Computed values

RbSnAs in P63mc / r2SCAN / net magnetic moment: 0.00 μB/atom
alpha-Li3N / diffusion Monte Carlo on cohesion (with LDA's fixed nodes, against r2SCAN) / correction by diffusion Monte Carlo to the cohesive energy: 0.04 eV per atom
RbNa(NO3)2 in I-42d / HSE06 / calculated band gap: 5.47 eV
TiO2 in P63/mmc / r2SCAN+rVV10 / calculated band gap: 0.85 eV; vs lab value: TiO2 (phase not stated): band gap 3.01 eV
AuSnO(BO3) in Pnma / r2SCAN+rVV10 / volume: 13.1 Å³/atom
MnIrGa in P63/mmc / r2SCAN / largest atomic moment: 3.80 μB / magnetisation: 0.00 T / size of the spin polarisation at Fermi level: 0.00 % / lead of parallel spins over the best other order: -36 meV per magnetic atom
MgReF6 in R-3 / r2SCAN (remark: the magnetic order is undecided) / net magnetic moment: 0.38 μB/atom
NdMnSbO in P4/nmm, transition: Néel / r2SCAN fit to orders / Curie-Weiss temperature by the fit to orders: -1724 K
K14LaTcSi4O20 in I-4 / r2SCAN / formation energy: -2.30 eV/atom
Sr2As in P21/c / r2SCAN+rVV10 / density: 3.82 g/cm³ / cohesive energy: 3.43 eV/atom
CdZnGe2As4 in I-42m / HSE06 / calculated band gap: 0.00 eV
MgMnZr2O5N in P31m / r2SCAN+U / formation energy: -2.90 eV/atom
SrC3 in Pnnm / r2SCAN+rVV10 / density: 3.67 g/cm³ / cohesive energy: 6.16 eV/atom / states at Fermi level: 0.154 per eV per atom
Mg2(CH2O2N)(BO3) in Ama2, (120) surface plane / r2SCAN (remark: may be polar) / surface energy: 0.79 J/m2
gamma-VH2, spin-restricted / r2SCAN / volume: 6.1 Å³/atom; vs lab value: VH2 (Fm-3m): volume 6.49 Å³/atom (diffraction)
GaSnSb in P63mc, (21-30) surface plane / r2SCAN+rVV10 / work function: 4.80 eV
Sr4CuO5 in P42/mmc / r2SCAN / volume: 15.7 Å³/atom
Ag6SnF12 in R-3 / r2SCAN (remark: the magnetic order is undecided) / net magnetic moment: 0.11 μB/atom
CdPo in P63mc / r2SCAN / formation energy: -0.36 eV/atom
RbLi(NO3)2 in P21 / G0W0@r2SCAN / least direct gap by G0W0 from r2SCAN: 7.96 eV / excess of the least direct gap over the band gap by G0W0 from r2SCAN: 0.05 eV
YAl3Se6 in R-3m / r2SCAN+rVV10 / density: 4.50 g/cm³ / energy above competing phases: 202 meV/atom / cohesive energy: 4.27 eV/atom / states at Fermi level: 0.33 per eV per atom
Cu3ScO3 in P2/c / r2SCAN / formation energy: -1.64 eV/atom
Sr2ZnTl2Sn in P3m1 / r2SCAN / volume: 29.1 Å³/atom
SrIr2O5 in P-1 / r2SCAN+rVV10 / largest atomic moment: 0.49 μB / magnetisation: 0.00 T / lead of parallel spins over the best other order: -10 meV per magnetic atom